DFT results

MgZnO2 (P63mc), at 6 GPa; TPSSh; calculated band gap: 2.78 eV; vs observed: Mg0.5Zn0.5O (alloy): band gap 4.5 eV (film, metastable solid solution)
CaPt<sub>3</sub>Cu<sub>2</sub> (P6/mmm, #191); HSE12s+SOC; calculated band gap: 0.00 eV
Zr<sub>2</sub>As (I4/mmm, #139), at 16 GPa; r²SCAN+rVV10; calculated band gap: 0.00 eV
Ta<sub>3</sub>InC (Cmcm, #63); HSE06; calculated band gap: 0.00 eV
ZrTe<sub>2</sub>Se (P2<sub>1</sub>/m, #11); HSE06+D3(BJ); calculated band gap: 0.00 eV
ordered PtS<sub>1.5</sub>Te<sub>0.5</sub> (P3m1, #156), +3% biaxial strain in the (0001) plane, other dimensions held; HSE06+D3(BJ) (remark: doubtful: it relaxed to a cell whose proportions differ from the given one's by over 8%); calculated band gap: 0.00 eV
AgCd<sub>2</sub>GaS<sub>4</sub> (I-42m, #121); HISS; calculated band gap: 2.60 eV; vs observed: AgCd2GaS4 (orthorhombic, Pmn21): optical gap 2.15 eV (300 K)
Mg<sub>2</sub>Ni (I4/mcm, #140); HSE06; calculated band gap: 0.00 eV
TaSb<sub>2</sub> (tantalum diantimonide) (P4/nmm, #129); MS1; calculated band gap: 0.00 eV; vs observed: TaSb2 (C2/m): band gap 0 eV (a metal, no gap)
InAl<sub>2</sub>NAs<sub>2</sub> (P3m1, #156), -1.5% biaxial strain in the (0001) plane; rMS-RPBEl; calculated band gap: 0.00 eV
CaAl<sub>2</sub>B<sub>2</sub>O<sub>7</sub> (R32, #155), at 2 GPa; HSEsol; calculated band gap: 6.49 eV
MnAu<sub>2</sub>Ga (Fm-3m, #225); HISS; calculated band gap: 0.00 eV
LiZn<sub>2</sub>GaMg (I-4m2, #119); r2SCAN; calculated band gap: 0.00 eV
4H-silicon carbide, at 5 GPa; HSE06; calculated band gap: 3.23 eV; vs observed: SiC (4H, P63mc) at ambient pressure: band gap 3.26 eV (indirect)
Sr2MgS3 (P-3m1); M06-2X; calculated band gap: 5.57 eV
CsRbMg2As2 (P4mm), on the lattice of CsRbMg2P2; DD-RSH-CAM; calculated band gap: 2.21 eV
ordered Ga<sub>0.75</sub>Al<sub>0.25</sub>As<sub>0.5</sub>Sb<sub>0.5</sub> (P3m1, #156); MN12-SX; calculated band gap: 0.18 eV
ordered KAl<sub>0.5</sub>In<sub>0.5</sub>Te<sub>2</sub> (I-42m, #121); r2SCAN; calculated band gap: 1.70 eV
Zn<sub>3</sub>SnTe<sub>4</sub> (I-42m, #121); LDA; calculated band gap: 0.17 eV
Sn<sub>3</sub>Se<sub>4</sub>TeS (Cm, #8); N12-SX; calculated band gap: 1.07 eV
AlPt<sub>5</sub>P (P4/mmm, #123); r2SCAN; calculated band gap: 0.00 eV
NbNi (P21/m); HSE06; calculated band gap: 0.00 eV
ordered MgHf<sub>0.5</sub>Ti<sub>0.5</sub>O<sub>3</sub> (R3, #146); evGW0@PBEsol; calculated band gap: 6.52 eV
HfTaNbSi<sub>6</sub> (P2, #3); HSE06; calculated band gap: 0.00 eV